Simulation summary

1. LiPdH in P4/mmm: isotropic Eliashberg theory in PBEsol superconducting transition temperature from isotropic Eliashberg theory 0.0 K
2. TeI4 in I4/mmm: HSE06 theoretical VBM–CBM gap 0.0 eV
3. Ga2LiRe in I4/mmm: r²SCAN atomic volume 13 Å³ per atom
4. Y2HfN3 in Immm: anisotropic Eliashberg theory in PBEsol superconducting critical temperature Tc (anisotropic Migdal–Eliashberg) 0.3 K
5. SrHg3 in P63/mmc: r2SCAN+rVV10 maximum plasma frequency over all directions 5.50 eV, range of the plasma energy ħω_p over all directions (highest minus lowest) 0.47 eV
6. NiP8Ti in P-31c: PBEsol atomic volume 15 Å³ per atom
7. HLiO2Pb in P4/nmm: rev-vdW-DF2 atomic volume 12 Å³ per atom
8. RbTlSrCr2O8 in R3m: r2SCAN+rVV10 theoretical minimum direct band gap 3.08 eV
9. AuKS2 in P4/mbm: G0W0 with the Bethe-Salpeter equation (from r2SCAN) (remark: estimated for the indirect exciton, with the direct one at 2.16 eV) theoretical optical band gap (G0W0-BSE) 1.81 eV
10. Pd3Si in R-3c, wavelength: 633, thickness: 10: PBEsol, for the best-conducting or the mean polarisation lowest plasmon excitation energy (polarization-averaged or polarized along the best-conducting direction) 15.55 eV
11. DyHgPb in P-62m: r²SCAN enthalpy of formation -0.4 eV atom⁻¹
12. Ba4O12Sn3Ti in Im-3m: HSE06 atomic volume 14 Å³ per atom
13. NaBBr4 in P21/m: r2SCAN, of the electrons alone, at long wavelengths birefringence magnitude 0.045, index of refraction (n) 1.682
14. WOCl4 (tungsten(VI) oxytetrachloride) in I4: r2SCAN, of the electrons alone birefringence magnitude 0.092, index of refraction (n) 1.986
15. Ac2AgPd5 in I4/mmm: r²SCAN resistivity ρ at 300 K 5 μΩ·cm
16. perovskite potassium cobalt trifluoride in Pm-3m: r2SCAN+U maximum on-site magnetic moment 2.63 μB, saturation magnetisation μ_0M_s 0.00 T, energy of the lowest non-ferromagnetic order relative to the ferromagnetic state -45 meV per magnetic atom [measured: ordered moment = 3.33 μB (powder, for Co, neutron diffraction)]
17. KPtRb in P4/nmm: r2SCAN+rVV10 net magnetization 0.0 μ_B/atom
18. RbTa(BO3)2 in R-3: r²SCAN mass per unit volume 4.84 g/cm³, decomposition energy ΔEd (compound minus competing phases) 11 meV per atom, cohesive energy per atom 6.58 eV atom⁻¹
19. As12ReSn2Tc5 in Cmc2_1: r²SCAN high-frequency dielectric constant ε∞ 24.89
20. ordered Rb0.5Na0.5BeBO3 in P-3m1: HSE06 net magnetization 0.0 μ_B/atom
21. CdCu4Nb in F-43m: r²SCAN enthalpy of formation 0.1 eV atom⁻¹
22. Ruddlesden-Popper distrontium titanate: r²SCAN r2SCAN-calculated ε_inf 4.55 [measured: electronic permittivity = 4.5 (powder, infrared reflectivity fit)]
23. orthorhombic lanthanum orthotantalate: r2SCAN, static, by perturbation theory powder-averaged static SHG coefficient 3.12 pm/V, maximum static SHG coefficient for parallel polarizations 5.40 pm/V
24. CdGeLi2Te4 in I-42m: perturbation theory (r2SCAN) electronic relative permittivity εel provided to AMSET 7.3